In experiments on unstrained ZnGeP2 (I-42d), the volume is 20.05 Å³/atom (diffraction). chalcopyrite-type ZnGeP₂ ((110)-plane biaxial strain: -0.5%) was studied in vdW-DF2, where its volume equals 22 Å³ per atom.